Computed values

Q: What does DFT-r2SCAN give for NdCrS3 in Pnma?
A: The bulk modulus is 94 GPa.

Q: What does GW (G0W0 from r2SCAN) give for GaAl3O6 in P-1?
A: The calculated direct band gap is 7.24 eV, the quasi-particle pole strength at the valence band top is 0.80, the quasiparticle weight at the conduction band minimum is 0.86, the calculated band-gap energy (incl. SOC) is 7.05 eV and the calculated minimum vertical band gap in the presence of SOC is 7.24 eV.
Experimentally, GaAl3O6 (alloy, R-3c) has a band gap of 7.88 eV (film, XPS energy-loss onset).

Task: estimate the DFT-r2SCAN result for In2 Rh3 Sn1 in P-3m1, no. 164.
Answer: volume-normalized absorption cross section of a small nanosphere in water (400–700 nm) 18 μm²/μm³ and volume-normalized absorption cross section of a small nanosphere in water (700–1350 nm) 9.3 μm²/μm³

Q: What does DFT-r2SCAN give for Cu2 Sb2 Sr1 in P4/nmm, no. 129?
A: The calculated energy gap is 0.00 eV.
When it is measured, the band gap is 0 eV (a metal, no gap).

Task: estimate the DFT-r2SCAN result for Au1 Bi2 O5 in P4/ncc, no. 130.
Answer: wavelength of the reflectance dip 740 nm and reflectance at the dip 20 %

Q: What does r2SCAN+rVV10 give for Mn1 S6 Sr5 in C2/m, no. 12?
A: The atomic volume is 25.5 Å³/atom.

Task: estimate the DFT-r2SCAN result for Ge1 P2 Zr6 in P-62m, no. 189.
Answer: average interband ε₂ between 800 and 2500 nm 36

Task: estimate the r2SCAN+rVV10 result for Nb1 Te6 V2 in C2/m, no. 12.
Answer: atomic volume 26.1 Å³/atom